DFT results

According to r2SCAN, tricobalt phosphide (Co3P) [I-4] (remark: doubtful) has a V/N of 10.6 Å³ per atom.
According to rev-vdW-DF2, Hf3ZrS3Se5 [Cm] has a V/N of 23.9 Å³ per atom.
At the r2SCAN level, MgGeSbAs [P1] shows a V/N of 28.1 Å³ per atom.
At the MACE-MPA-0 (machine-learned potential) level, Ca2HfSc3Ir4 [C222] shows a V/N of 22.0 Å³ per atom.
At the HSE06 level, Sc6MgZnO2 [Fm-3m] (under biaxial strain of +0.8% in the (110) plane) shows a V/N of 17.4 Å³ per atom.
At the r2SCAN level, Ni4Cu5Ru3 [P3m1] shows a V/N of 12.0 Å³ per atom.
According to PBEsol, Pd3Ni3GeSi5 [P4mm] has a V/N of 12.9 Å³ per atom.
At the GFN1-xTB (tight binding) level, Ga8P7As [Fmm2] shows a V/N of 22.7 Å³ per atom.
According to SevenNet-l3i5 (machine-learned potential), aluminum orthoniobate (AlNbO4) [P2_12_12] (under biaxial strain of -0.5% in the (100) plane) has a V/N of 10.5 Å³ per atom.
At the PET-OMAD-S (machine-learned potential) level, MgCu8 [I4/mmm] shows a V/N of 12.0 Å³ per atom.
According to PET-OMat-S (machine-learned potential), BeCdHgSe3 [P3m1] (under biaxial strain of -0.5% in the (0001) plane) has a V/N of 25.6 Å³ per atom.
According to r2SCAN+D3(BJ)+SOC, C20H16Br2 [P-1] (at 1.5 GPa) has a V/N of 9.3 Å³ per atom. In experiments on C20H16Br2 (P-1) at ambient pressure, the volume is 10.60 Å³/atom (133 K, diffraction).
According to HSE06, V2MoCrN4 [P-6m2] has a V/N of 8.6 Å³ per atom.
According to PBEsol, Mg4Zn3O7 [R-3m] (ordered, space group R-3m, 14% unlike pairs) has a V/N of 9.5 Å³ per atom.
At the r2SCAN level, Mg2Pt2ZnIn [P-4m2] (at 4 GPa) shows a V/N of 19.0 Å³ per atom.
According to PBEsol, YZrNO2 [I2_12_12_1] has a V/N of 13.1 Å³ per atom.
At the LDA+U level, Cs2LiCoF6 [P-3m1] shows a V/N of 15.1 Å³ per atom.
At the r2SCAN level, Fe9Al2Ge [P-3m1] shows a V/N of 12.1 Å³ per atom.
According to rVV10, SiCl2F3Br [Cmce] (at 0.5 GPa) has a V/N of 20.3 Å³ per atom.
According to rigid-ion Morse (force field), MnZrO3 [R3c] has a V/N of 12.4 Å³ per atom.
At the PBEsol level, AgCu4NiSn2 [Pm] (under biaxial strain of -1% in the (010) plane) shows a V/N of 14.2 Å³ per atom.
According to r2SCAN, Mg2GaN [R-3m] has a V/N of 15.5 Å³ per atom.
According to r2SCAN, In4Sb [P-3m1] has a V/N of 26.9 Å³ per atom.
According to PBEsol, SrCaY4O8 [F-43m] (under biaxial strain of -1.6% in the (001) plane) has a V/N of 15.7 Å³ per atom.
At the PET-OMAD-S (machine-learned potential) level, Cd7Se5Te2 [R3m] shows a V/N of 29.8 Å³ per atom.
At the EAM (force field) level, W2Co3Ag3 [Amm2] shows a V/N of 14.8 Å³ per atom.
According to BLYP, Hf2Ni2GaBi [P-4m2] has a V/N of 19.7 Å³ per atom.
According to PET-OMat-S (machine-learned potential), Zr4Fe7Ge6 [Im-3m] (under biaxial strain of +1.5% in the (001) plane) has a V/N of 14.9 Å³ per atom.
At the PBEsol level, beryllium telluride (BeTe) [F-43m] shows a V/N of 22.0 Å³ per atom.
At the rVV10 level, C10H6As4Se4 [Fmmm] shows a V/N of 17.1 Å³ per atom.
At the PBEsol level, LaPdPtGe2 [C2] shows a V/N of 19.1 Å³ per atom.
According to SOGGA11, InAl3NSb3 [Pmm2] has a V/N of 24.1 Å³ per atom.